Calculated properties

| formula | symmetry | system | method | remark | ΔE$_{f}$ [eV atom⁻¹] | expt. |
|---|---|---|---|---|---|---|
| AgNaVF6 | F-43m | - | DFT (LDA) | - | -2.47 | - |
| Chevrel-phase Mo$_{3}$Te$_{4}$ | - | - | PET-OMat-S (machine-learned potential) | - | -0.26 | - |
| Ag$_{2}$CuIn$_{2}$ | I4mm, no. 107 | - | DFT-r2SCAN | - | 0.07 | - |
| C$_{7}$H$_{7}$NO$_{2}$Se$_{4}$ | P2$_{1}$/c, no. 14 | - | PBEsol+D3(BJ) | doubtful: it includes the strain energy of another functional's geometry | -0.07 | - |
| Co$_{2}$Ag$_{3}$Al$_{3}$ | P4/mmm, no. 123 | - | SOGGA | doubtful: it includes the strain energy of another functional's geometry | -0.09 | - |
| FeCoNi$_{5}$ | Imm2, no. 44 | - | SevenNet-0 (machine-learned potential) | - | 0.01 | - |
| CaBiSe2Br | C2/m | - | DFT-r2SCAN | - | -1.38 | - |
| InAl$_{2}$P$_{2}$As | P3m1, no. 156 | - | DFT-PBEsol | - | -0.38 | - |
| Pb$_{2}$Cd$_{2}$SnSe$_{5}$ | P$\bar{1}$, no. 2 | P-1 order with 50% unlike pairs | DFT-PBEsol | - | -0.48 | - |
| Co$_{5}$Al$_{4}$Ge | P4/mmm, no. 123 | - | DFT-HSE06 | doubtful | -0.40 | - |
| Pt5Al3 | Cmmm | - | MACE-MPA-0 (machine-learned potential) | - | -0.91 | Pt5Al3 (Pbam): formation enthalpy = -704 kJ/mol, or -0.9121 eV/atom (quoted from the de Boer and Pretorius compilations) |
| K5H4Cl | R-3m | - | vdW-DF3-opt2 | - | -0.65 | - |